Crystal & Symmetry & Case & Theory & Remark & Result & measured \\
\hline
MgAl2GeO6 & P-3m1 & -0.8% biaxial strain in the (0001) plane & LDA & - & volume 10.1 Å³ per atom & - \\
ordered In₀.₇₅Al₀.₂₅As & No. 10 & lattice parameters set to In₃AlSb₄ values & PBEsol & doubtful: a control may not isolate what it is meant to, or may not be quite as described & density of states within about 0.2 eV of the Fermi level 0.500 states/eV per atom & - \\
KCd₂InS₄ & No. 121 & - & r2SCAN & doubtful: it relaxed to a cell whose proportions differ from the given one's by over 8%; without LO-TO splitting & top optical phonon 329 cm⁻¹ & - \\
RbPH & No. 1 & - & SevenNet-0 (machine-learned potential) & doubtful: it relaxed to a cell whose proportions differ from the given one's by over 8% & energy of formation -0.39 eV per atom & - \\
C₁₈H₁₂N₄ & No. 2 & external pressure of 1 GPa & r2SCAN+D3(BJ)-ATM & - & mean electron mass 1.03 electron masses & - \\
Zr₄Au₄AlGa₃ & No. 215 & uniaxial strain ∥ [001]: +3% & r2SCAN+SOC & - & volume 20.7 Å³ per atom & - \\
Sn₂In₂Te₅ & No. 164 & ordered, space group P3̄m1, 29% unlike pairs & rMS-RPBEl & - & density of states within about 0.4 eV of the Fermi level 0.314 states/eV per atom & - \\
Bi₂WO₆ & No. 12 & ε_biax = -3% in the (100) plane & r2SCAN & - & volume 13.5 Å³ per atom & unstrained Bi2WO6 (C2/m): volume = 14.40 Å³/atom (diffraction) \\
SrCuO₆I & No. 163 & ε_biax = -3% in the (0001) plane & r2SCAN & - & mean in-plane stress, positive in tension -7.527 GPa & - \\
Ti₄CdSiC₂ & No. 187 & - & PBEsol & - & volume 13.6 Å³ per atom & - \\
Hf₂Ni₄ZnGa & No. 164 & uniaxial strain ∥ [11̄00]: -0.8% & r2SCAN & - & volume 14.0 Å³ per atom & - \\
Fe7Pd & I4/mmm & - & LDA & - & density of states within about 0.2 eV of the Fermi level 1.244 states/eV per atom; spin polarisation near the Fermi level -0.17 %; largest spin moment on one atom 2.353 μB; magnetocrystalline anisotropy (positive for an easy axis) 0.020 meV/atom; magnetocrystalline anisotropy per volume (positive for an easy axis) 0.285 MJ/m³; orbital moment of the most magnetic element 0.037 μB & - \\
Ba₂IrScO₆ & No. 123 & ordered, space group P4/mmm, 67% unlike pairs & r2SCAN & - & density 7.376 g/cm³; mean distance to the nearest neighbour 2.171 Å & - \\
TiPdTe₄ & No. 8 & - & r2SCAN+rVV10 & - & energy of formation -0.54 eV per atom & - \\
C14H8Fe2N6O4S4 & P-1 & at 4 GPa & LDA & - & net moment 0.05 μB per atom & - \\
Ti₂CdI₄ & No. 12 & - & PBEsol & - & volume 32.0 Å³ per atom & - \\